Computed values

Ca<sub>2</sub>AlSiH<sub>2</sub> [R3m, No. 160] by r²SCAN => ω<sub>log</sub> (r2SCAN) 21.3 meV, twice the first moment of the Eliashberg function α²F(ω) in r2SCAN 383 meV²
LiBiSe2 [R-3m] by HSE => calculated min. direct gap 1.54 eV
MgPtIn [F-43m] by GGA-PBEsol => net magnetization 0.00 μ_B/atom
PN<sub>2</sub>H [Cc, No. 9], wavelength: 532 by at 532 nm, r2SCAN carried to HSE06's gap by Miller's rule => max. d<sub>eff</sub> (phase-matched, λ = 532 nm) 0.00 pm/V, NLO FOM d²/n³ (phase-matched, 532 nm) 0.00 pm²/V², orientationally averaged second-order non-linear coefficient d for a 532 nm pump 3.07 pm/V, second-order nonlinear coefficient d at 532 nm for identically polarised fields, maximised over direction 4.42 pm/V
Lu<sub>2</sub>(CN<sub>2</sub>)<sub>3</sub> [R-3c, No. 167] by r²SCAN => E<sub>f</sub> -0.91 eV/atom
V<sub>3</sub>Rh [R-3m, No. 166] by r2SCAN+rVV10 => volume 13.6 Å³/atom [experimental value: V3Rh (Pm-3n): volume = 13.54 Å³/atom (diffraction)]
Pd<sub>2</sub>SnPo [P-6m2, No. 187] by r²SCAN => mass density 10.22 g/cm^3, decomposition energy (negative if stable) 45 meV per atom, atomisation energy per atom 3.78 eV/atom, electronic DOS g(E<sub>F</sub>) 0.36 per eV per atom
LuYSc<sub>2</sub>O<sub>6</sub> [Pmn2<sub>1</sub>, No. 31], temperature: 300 by Boltzmann equation in r2SCAN => average lattice thermal conductivity at room temperature (r2SCAN) 2.49 W/m·K
LiTl<sub>2</sub>ScCl<sub>6</sub> [R-3, No. 148] by r²SCAN => net magnetization 0.00 μ_B/atom
SrGaGeH [P3m1] by r2SCAN with spin-orbit coupling => r²SCAN valence-band split-off gap Δ<sub>so</sub> 0.177 eV, r2SCAN spin splitting at the valence band maximum 0.000 meV, r2SCAN Rashba coefficient α<sub>R</sub> at the valence band maximum 0.00 eV Å, spin splitting at the bottom of the conduction band with the r2SCAN meta-GGA 0.000 meV, Rashba parameter at the conduction band minimum (r2SCAN) 0.10 eV Å
BiSbTe<sub>2</sub> [P3m1, No. 156] by GGA-PBEsol => mass density 7.50 g/cm^3, electronic DOS g(E<sub>F</sub>) 0.02 per eV per atom
Hf<sub>4</sub>CN<sub>3</sub> [R-3m, No. 166] by r2SCAN, for the best-conducting or the mean polarisation (remark: above a zero of ε1 at 2.89 eV that is too damped to count) => lowest plasmon energy for the most conductive or the average polarisation 19.30 eV